Computed values

Measurements on Si3N4 (P31c) find a volume of 10.49 Å³/atom (diffraction). When alpha-Si3N4 [P31c] is calculated with GFN1-xTB (tight binding), the cell volume per atom is 11.4 A^3/atom.

When ordered Mg0.5Zn0.5S [P-4m2, #115] is calculated with SevenNet-0 (machine-learned potential), the cell volume per atom is 21.7 A^3/atom.

When GaNi2Cu [Fm-3m, #225] is calculated with PET-OMat-S (machine-learned potential), the cell volume per atom is 11.7 A^3/atom.

We ran SevenNet-0+D3(BJ) (machine-learned potential) on LiAgAu2I8 [P-1, #2] and found that its cell volume per atom is 32.0 A^3/atom.

Experiment gives PbSe (Fm-3m) a volume of 28.45 Å³/atom (120 K, diffraction). We ran DFT (LDA) on PbSe [P63/mmc, #194] and found that its cell volume per atom is 34.4 A^3/atom.

In the lab, unstrained TiO2 (I41/amd) shows a volume of 11.17 Å³/atom (diffraction). When anatase TiO2 [I41/amd, #141] ((001) in-plane biaxial strain of +2%) is calculated with DFT (LDA), the cell volume per atom is 11.2 A^3/atom.

We ran optB86b-vdW on ordered AlP0.5As0.5 [P-4m2, #115] ((001) in-plane biaxial strain of -2.4%) and found that its cell volume per atom is 21.4 A^3/atom.

We ran DFT-PBEsol on Co7PtPd6 [P4/mmm] (at 16 GPa) and found that its cell volume per atom is 11.9 A^3/atom.